Within DFT (PBEsol), MnSnF6 (R-3) (remark: not the ground state; doubtful: two programs disagree under PBEsol) is found to have a volume per atom of 15.3 Å3/atom. Experiment gives it a volume of 14.93 Å³/atom (diffraction). Within DFT (PBEsol), tetragonal Ca-Zr-Ir compound CaZrIr$_2$ (P4/mmm) (ε$_{biax}$ = -3% in the (001) plane) is found to have a volume per atom of 17.8 Å3/atom. La2Ga3Ge (Pmm2) was studied in DFT (PBEsol), where its volume per atom equals 22.7 Å3/atom. A15 Mo$_3$Ir (uniaxial [111] strain of -1%) was studied in HSE12, where its volume per atom equals 15.0 Å3/atom. Within DFT (PBEsol), MgYAuCu (F-43m) is found to have a volume per atom of 18.9 Å3/atom. Within r²SCAN+D3(BJ), tetragonal AsGaO$_2$S (P4mm) is found to have a volume per atom of 14.1 Å3/atom. Within MS0, chalcopyrite magnesium germanium phosphide is found to have a volume per atom of 22.0 Å3/atom. RbNa2AgS2 (Pnnm) was studied in r2SCAN meta-GGA, where its volume per atom equals 28.2 Å3/atom. Sc2Hf2O7 (C2/m) was studied in r2SCAN meta-GGA, where its volume per atom equals 14.5 Å3/atom. famatinite-type In$_{0.75}$Ga$_{0.25}$As (I-42m) was studied in PET-OMat-S (machine-learned potential), where its volume per atom equals 28.1 Å3/atom. Within r2SCAN meta-GGA, RbK2OCl (P4/mbm) is found to have a volume per atom of 27.9 Å3/atom. TiRh2Pd (P4/mmm) was studied in DFT (PBEsol), where its volume per atom equals 13.9 Å3/atom.